DFT results

tiemannite (HgSe)
functional: HSE06+D3
mean atomic volume: 28 Å³ per atom
expt.: volume 27.98 Å³/atom (diffraction)

C15 GdRh₂
functional: PBE+D3
mean atomic volume: 17 Å³ per atom

hcp Tl
functional: HSEsol
mean atomic volume: 28 Å³ per atom
expt.: volume 28.04 Å³/atom (5 K, diffraction)

Dy2O3 (space group Ia-3)
functional: B3LYP
mean atomic volume: 15 Å³ per atom
expt.: volume 15.01 Å³/atom (diffraction)

hcp Dy (space group P6₃/mmc)
functional: MS2
mean atomic volume: 30 Å³ per atom
expt.: volume 31.52 Å³/atom (diffraction)

Al6 Be1 O10 (space group P2₁/c)
functional: revPBE
mean atomic volume: 9 Å³ per atom

rhombohedral Bi2Se3 (space group R-3m)
functional: r²SCAN+D4
mean atomic volume: 29 Å³ per atom
expt.: volume 28.38 Å³/atom (diffraction)

Na2B8O13 (space group P21/c)
functional: vdW-DF3-opt2
mean atomic volume: 10 Å³ per atom
expt.: volume 10.47 Å³/atom (diffraction)